First-principles data

| Formula | Symmetry | Method | Formation energy from the elements [eV atom⁻¹] | experiment |
|---|---|---|---|---|
| BiHgNa2 | Fm-3m | r2SCAN+rVV10 | -0.3 | - |
| AgO3Ta | R-3c | r2SCAN+rVV10 | -2.3 | - |
| PtSmSn | Pnma | r2SCAN | -1.2 | - |
| Cl6NaRb2Y | Fm-3m | r2SCAN+rVV10 | -2.5 | - |
| trirutile LiO6TaW | - | r2SCAN | -2.7 | - |
| B3BiCa4O10 | Cm | r2SCAN | -2.9 | - |
| BiCaNa | P63/mmc | PBE | -0.7 | - |
| Ac2O2Te | I4/mmm | r2SCAN | -3.3 | - |
| CaLi2Mg3 | P6/mmm | r2SCAN | 0.0 | - |
| Al3ClNa4O12Si3 | P63 | r2SCAN | -2.9 | Na8Al6Si6O24Cl2 (sodalite, P-43n): formation enthalpy = -13458 kJ/mol (298.15 K) |
| BiCdClO2 | P21/m | r2SCAN | -1.4 | - |
| K4MgZnO4 | I222 | r2SCAN | -1.7 | - |
| H2La2Se | P-3m1 | r2SCAN | -1.4 | - |
| Sn2Y | I41/amd | PBEsol | -0.7 | Sn2Y (Cmcm): formation enthalpy = -195 kJ/mol (give or take 0.043, at room temperature, by calorimetry) |
| β-K2SO4-type Cl4Cs2Zn | - | r2SCAN+rVV10 | -2.0 | formation enthalpy = -1340.5 kJ/mol (298.2 K, solution calorimetry) |
| F6Hg3Sn | P21/c | r2SCAN | -1.9 | - |